With DFT-r2SCAN, we obtain for ScSi$_{2}$TaO$_{8}$ (I-4m2) a hole effective mass m$_{h}$* harmonically averaged over directions of 2.529 mₑ.

With PW91, we obtain for AlRuAuIr (Pmmm) (at 9 GPa) a calculated energy gap of 0.00 eV.

Calculations on ordered Ba0.5Ca0.5CuO2 (#38) (P = 2 GPa) with DFT-PBE yield a longest center-to-vertex distance in the Ca coordination polyhedron of 2.720 Å and a volumetric change of -2.440 %.

With DFT-r2SCAN, we obtain for lanthanum orthoniobate (Pmc2$_{1}$) (remark: doubtful: it includes the strain energy of another functional's geometry) a ΔH$_{f}$ of -3.29 eV/atom.

Calculations on Cu6InSn (P4/mmm) (+1% biaxial strain in the (001) plane) with PET-OMAD-S (machine-learned potential) yield a total energy per atom referenced to zero strain of 0.817 meV atom⁻¹ and an average of the two in-plane principal stresses (tension taken as positive) of 0.910 GPa.

Calculations on Cd3HgTe4 (Cm) (+1% biaxial strain in the (100) plane) with MACE-MPA-0 (machine-learned potential) yield a total energy per atom referenced to zero strain of 1.462 meV atom⁻¹ and an average of the two in-plane principal stresses (tension taken as positive) of 0.632 GPa.

With MACE-MPA-0 (machine-learned potential), we obtain for Al$_{2}$BiScO$_{6}$ (P4/mmm) an elastic tensor component C$_{44}$ of 108.4 GPa.

Experimentally, unstrained SrTiO3 (perovskite) has a band gap of 3.2 eV (approximate value). With DFT (LDA), we obtain for strontium titanium oxide (Amm2) (in the BaTiO$_{3}$ lattice) a calculated energy gap of 2.07 eV.

With DFT-PBEsol, we obtain for perovskite potassium tantalum oxide a highest Γ-point phonon frequency of the simulation cell of 919.2 1/cm.

In experiments on GaLi2 (Cmcm), the volume is 15.83 Å³/atom (diffraction). With DFT-r2SCAN, we obtain for GaLi$_{2}$ (P-62m) (remark: doubtful) a volume of 15.7 Å^3/atom.

Experiment gives CuO (C2/c) a shear modulus of 47 GPa (polycrystal, measured elastic data extrapolated to full density) and a Young's modulus of 125 GPa (polycrystal, measured elastic data extrapolated to full density). With DFT-PBEsol, we obtain for CuO (P63mc) a DOS within ~0.2 eV of E$_{F}$ of 1.113 states/eV per atom, an average Fermi velocity of 2.293 10⁵ m/s, a polycrystalline shear modulus in the Voigt-Reuss-Hill approximation of 19.74 GPa, a VRH-averaged elastic modulus E of 56.73 GPa, an elastic tensor component C$_{11}$ of 156.4 GPa and an elastic tensor component C$_{12}$ of 129.1 GPa.

When PdSi (Pnma) is measured, the formation enthalpy is -57.8 kJ/mol. With DFT-PBE, we obtain for MnP-type palladium monosilicide (Pnma) (remark: doubtful: it includes the strain energy of another functional's geometry) a ΔH$_{f}$ of -0.53 eV/atom.

With DFT-PBEsol, we obtain for TaRuSr$_{2}$O$_{6}$ (P4/mmm) a DOS within ~0.2 eV of E$_{F}$ of 0.277 states/eV per atom, a spin polarisation near the Fermi level of -31.39 % and a largest atomic spin magnetic moment of 0.754 μB.

Calculations on dihafnium nitride (P4$_{2}$/mnm) (at 8 GPa) with DFT-r2SCAN yield a volume of 14.7 Å^3/atom.

Calculations on an ultrathin sheet of lead monoxide (uniaxial strain of +1.5% in the sheet plane, transverse to the shortest primitive vector) with DFT (LDA) yield a valence band maximum below the vacuum level of 5.10 eV.

When ZnSe (F-43m) is measured, the band gap is 2.7 eV (bulk). With DFT-PBEsol, we obtain for zinc(II) selenide a calculated energy gap of 1.24 eV.

Calculations on Al$_{4}$CuIr (P4/mmm) with PET-OMat-S (machine-learned potential) yield a ΔH$_{f}$ of -0.35 eV/atom.

When unstrained NaH (Fm-3m) is measured, the refractive index is 1.47 (at 589 nm, 298 K). With DFT-PBEsol, we obtain for sodium hydride (Fm-3m) (-1% biaxial strain parallel to (001)) a lowest zone-center optical phonon frequency (negative if imaginary) of 494.3 1/cm, a relative permittivity ε$_{r}$ (electronic contribution, averaged over directions) of 3.262, a direction-averaged n(0) of 1.806 and an extraordinary minus ordinary refractive index of 0.009.

With DFT-PBE, we obtain for GaInAg$_{2}$S$_{4}$ (I-4) ([001]–[100] shear strain: +3.6%) an average nearest-neighbor distance of 2.400 Å, a shortest bond length from Ga to its first coordination sphere of 2.312 Å and a longest center-to-vertex distance in the Ga coordination polyhedron of 2.325 Å.

Calculations on BiAlAg$_{6}$ (Pmm2) (ε_[010] = +0.75%, uniaxial) with revPBE yield a DOS within ~0.2 eV of E$_{F}$ of 0.284 states/eV per atom.

Calculations on Nb$_{4}$ZrC$_{2}$N$_{3}$ (R-3m) with WC+SOC yield a calculated energy gap of 0.00 eV.

Calculations on W2MoS6 (Cm) with PBE+D3(BJ) yield a hole effective mass m$_{h}$* harmonically averaged over directions of 0.632 mₑ.

With PET-OMAD-S (machine-learned potential), we obtain for Cd$_{2}$Sn$_{2}$Se$_{3}$Te (Pmmm) (+0.75% biaxial strain parallel to (001)) a total energy per atom referenced to zero strain of 0.823 meV atom⁻¹ and an average of the two in-plane principal stresses (tension taken as positive) of 0.675 GPa.

As measured, BN (hexagonal, P63/mmc) has a band gap of 5.95 eV (single crystal, direct, estimated from experiment). With HSE06@PBE, we obtain for boron nitride (P6$_{3}$/mmc) (NiAs-type starting geometry) a calculated energy gap of 2.64 eV.